monoclinic SnBiTe3 (space group P2_1/m, monoclinic) / r2SCAN+rVV10 / formation energy from the elements: -0.23 eV per atom
tetragonal Mo4IrRhCo2 (space group P4/nmm, tetragonal), 2 + 2 superlattice / GGA-PBEsol / B0: 299 GPa
tetragonal RhAuCd2In2 (space group P4/mmm, tetragonal), 2 + 2 superlattice / PET-MAD-S 1.6 (machine-learned potential) / B0: 76 GPa
orthorhombic ZrTiTa2V4Ge4 (space group Pmm2, orthorhombic), 1 + 1 superlattice / PET-OMat-S (machine-learned potential) / formation energy from the elements: -0.51 eV per atom
Li2TaNbFe2Sn2 (space group P-4m2), 1 + 1 superlattice / r²SCAN / harmonic mean of the directional hole effective masses: 0.880 m₀
orthorhombic silver dicyanamide (space group Cmcm, orthorhombic) / r2SCAN+D3(BJ) / electron band mass: 0.41 m₀
SrPt2GeSi (space group P4/nmm) / vdW-DF-cx / theoretical bandgap energy: 0.00 eV
rock-salt vanadium monocarbide (space group Fm-3m, cubic) / HSE / cell volume per atom: 8.7 Å³/atom [measured: volume = 9.14 Å³/atom (diffraction)]
CsPbAs (space group R3m) / GGA-PBEsol / harmonic mean of the directional hole effective masses: 0.359 m₀
orthorhombic WRh2Co (space group Ama2, orthorhombic) / HSE / net magnetic moment μ: 0.39 μ_B/atom
orthorhombic SrAg2Pd (space group Cmcm, orthorhombic) / GGA-PBEsol / formation energy from the elements: -0.29 eV per atom
Os4Ga (space group I4/m) / LDA (remark: doubtful: it includes the strain energy of another functional's geometry) / formation energy from the elements: 0.27 eV per atom
tetragonal Y2RuZnC (space group P4/mmm, tetragonal) / HSE / theoretical bandgap energy: 0.00 eV
orthorhombic Cu2Sn (space group Pnma, orthorhombic) / PET-OMAD-S (machine-learned potential) / cell volume per atom: 15.6 Å³/atom
tetragonal Mg2TiVIr2Zn2 (space group P-4m2, tetragonal), 1 + 1 superlattice / LDA / B0: 168 GPa
UCuSn (space group P63/mmc) / r²SCAN / density of electronic states g(E) within roughly 0.4 eV on either side of the Fermi level: 0.879 states/eV per atom / spin polarization P close to the Fermi level: 38.37 % / maximum site-projected spin moment: 2.504 Bohr magnetons
orthorhombic BaSrMgZnN (space group Pmmm, orthorhombic), 1 + 1 superlattice / revTPSS / theoretical bandgap energy: 0.00 eV
orthorhombic Mo2CoCu (space group Pmm2, orthorhombic) / AM05 / density of electronic states g(E) within roughly 0.4 eV on either side of the Fermi level: 0.806 states/eV per atom
Gd2VAsO8 (space group Pmma), 2 + 2 superlattice / HISS (remark: doubtful) / harmonic mean of the directional hole effective masses: 1.633 m₀
Hf4MnFeIr2 (space group P4/mmm), 1 + 1 superlattice / PBEsol+DMFT / maximum long-time d-shell magnetic moment in the paramagnetic phase: 0.849 Bohr magnetons / maximum short-time (τ = 0) d-shell moment: 1.838 Bohr magnetons / quasiparticle mass renormalisation: 1.904
SrAsH (space group R3m) / GGA-PBEsol / static k value: 13.8
orthorhombic CsScCdS3 (space group Cmcm, orthorhombic) / TPSS (remark: doubtful: it includes the strain energy of another functional's geometry) / formation energy from the elements: -1.37 eV per atom
tetragonal BaLiCuO2 (space group P-4m2, tetragonal), 2 + 2 superlattice / HSE / D_calc: 4.899 g/cm^3 / avg. NN distance rNN: 1.978 angstrom / unit-cell parameter a: 5.687 angstrom / c lattice constant: 10.05 angstrom / avg. distance from Cu to its 2 NNs: 1.836 angstrom / avg. distance from Li to its 2 NNs: 1.811 angstrom
monoclinic PdCuTe2Se2 (space group P2/m, monoclinic), 1 + 1 superlattice / r²SCAN / avg. distance from Te to its 3 NNs: 2.689 angstrom / avg. distance from Se to its 3 NNs: 2.558 angstrom
hexagonal SrNiS3 (space group P6_3/mmc, hexagonal) / PBEsol+DMFT / maximum long-time d-shell magnetic moment in the paramagnetic phase: 0.047 Bohr magnetons / maximum short-time (τ = 0) d-shell moment: 1.099 Bohr magnetons
tetragonal Pd2AgZn (space group P4/mmm, tetragonal) / MACE-MPA-0 (machine-learned potential) / B0: 120 GPa
trigonal manganese disulfide (space group P-3m1, trigonal) / HSE / maximum site-projected spin moment: 3.439 Bohr magnetons [measured: MnS2 (Pa-3): ordered moment = 5 μB (for Mn, 4.2 K)]
monoclinic CsKAu2Cl8 (space group C2, monoclinic), 1 + 1 superlattice / r²SCAN / cell volume per atom: 30.2 Å³/atom
MoNi3Cu4 (space group P-4m2) / BLYP (remark: doubtful: it includes the strain energy of another functional's geometry) / formation energy from the elements: 0.18 eV per atom
TaNbS4 (space group P-3m1), 2 + 2 superlattice / HSE06+D3(BJ) / density of electronic states g(E) within roughly 0.4 eV on either side of the Fermi level: 0.560 states/eV per atom
rhombohedral BaLa2Co (space group R3m, rhombohedral) / r2SCAN+rVV10 / density of electronic states g(E) within roughly 0.4 eV on either side of the Fermi level: 0.988 states/eV per atom
trigonal ZrTiMo2Mg2C2 (space group P3m1, trigonal), 1 + 1 superlattice / HSE / theoretical bandgap energy: 0.00 eV